DFT results

formula  symmetry  system  functional  remark  top optical phonon [cm-1]  experiment
zinc blende aluminum arsenide  -  -  LDA  without LO-TO splitting  360  highest zone-centre phonon 363 cm⁻¹ (zinc blende, Raman)
TiCu3  No. 225  -  PBEsol  without LO-TO splitting  274  -
ilmenite-type magnesium metagermanate  No. 148  ε_biax = +3% in the (10-10) plane, all other strains zero  MACE-MPA-0+D3(BJ) (machine-learned potential)  without LO-TO splitting  639  unstrained MgGeO3 (R-3): highest zone-centre phonon 719 cm⁻¹ (powder, 293 K, Raman spectroscopy)
NiCo2In3  P4/mmm  -  r²SCAN  doubtful; without LO-TO splitting  196  -
1T-silicon ditelluride  -  biaxially strained by +2.4% in the (0001) plane  LDA  without LO-TO splitting  324  -
Sr2ZnCd3Ge2Si2  No. 5  -  PET-OMat-S (machine-learned potential)  without LO-TO splitting  325  -
TiV2S4Se2  No. 164  -  r²SCAN+rVV10  without LO-TO splitting  409  -
zinc blende ZnO  -  uniaxially strained by -2.4% along [001]  r²SCAN  without LO-TO splitting  398  ZnO (P63mc): highest zone-centre phonon 552 cm⁻¹ (the silent B1 mode, at 10 K, by inelastic neutron scattering, on a single crystal)
HgCdC4N4S4  No. 82  -  PBEsol  without LO-TO splitting  2163  highest zone-centre phonon 2120 cm⁻¹ (FTIR absorption)
V5Ni  No. 65  -  r²SCAN  without LO-TO splitting  306  -
SiC  Imm2  at 16 GPa  r²SCAN  without LO-TO splitting  987  SiC (3-layer polytype, F-43m) at ambient pressure: highest zone-centre phonon 795 cm⁻¹ (Raman)
marcasite FeS2  Pnnm  at 4 GPa  r²SCAN  without LO-TO splitting  474  FeS2 (Pnnm) at ambient pressure: highest zone-centre phonon 455 cm⁻¹ (Raman scattering)
HfZrS2Te2  No. 164  -  rVV10  without LO-TO splitting  296  -
Ni2AlGa  No. 123  at the lattice parameters of Pd2AlGa  r²SCAN  without LO-TO splitting  204  -
HfAl5  No. 65  uniaxially strained by +1% along [001]  PET-OMat-S (machine-learned potential)  without LO-TO splitting  298  -
MgZnSn2As4  Pc  on the lattice of MgZnGe2As4  PET-OMat-S (machine-learned potential)  without LO-TO splitting  340  -
AlCu  No. 191  uniaxially strained by -2.4% along [1-100]  SevenNet-0 (machine-learned potential)  without LO-TO splitting  348  -
Ge3C  No. 166  -  GFN1-xTB (tight binding)  without LO-TO splitting  547  -
RbK2ReO4  I-4  -0.8% biaxial strain in the (001) plane  SevenNet-0 (machine-learned potential)  without LO-TO splitting  760  -
BaCa4Te5  No. 12  biaxially strained by -1.5% in the (001) plane  PBEsol  without LO-TO splitting  202  -
MgZnSn2Sb4  No. 82  pressure: 4.5 GPa  r²SCAN  without LO-TO splitting  309  -
MgPtIn  No. 216  -  r²SCAN  without LO-TO splitting  232  -
BaRuSb  P4/nmm  -  MACE-MPA-0 (machine-learned potential)  without LO-TO splitting  195  -
tetrafluorosilane (SiF4)  No. 217  -  LDA  without LO-TO splitting  934  -
rock salt zinc telluride  No. 225  -  r²SCAN  without LO-TO splitting  53  ZnTe (zinc blende, F-43m): highest zone-centre phonon 177 cm⁻¹ (single crystal, 300 K, off-resonance Raman)
CdHg2Se2Te  No. 36  -  r²SCAN  without LO-TO splitting  181  -
AlPSnS  P3m1  -  PET-OMat-S+D3(BJ) (machine-learned potential)  without LO-TO splitting  396  -
Sr2BN2Cl  R-3m  -  BEEF-vdW  without LO-TO splitting  1716  -
Na2ScBO4  No. 82  -  PBEsol  without LO-TO splitting  832  -
LuCuSe2  R-3m  -  optPBE-vdW  without LO-TO splitting  297  -
tetragonal bismuth oxide bromide  -  -  MACE-MPA-0 (machine-learned potential)  doubtful: it relaxed to a cell whose proportions differ from the given one's by over 8%; without LO-TO splitting  481  -
Sr2IrCu  No. 160  -  MACE-MPA-0 (machine-learned potential)  without LO-TO splitting  195  -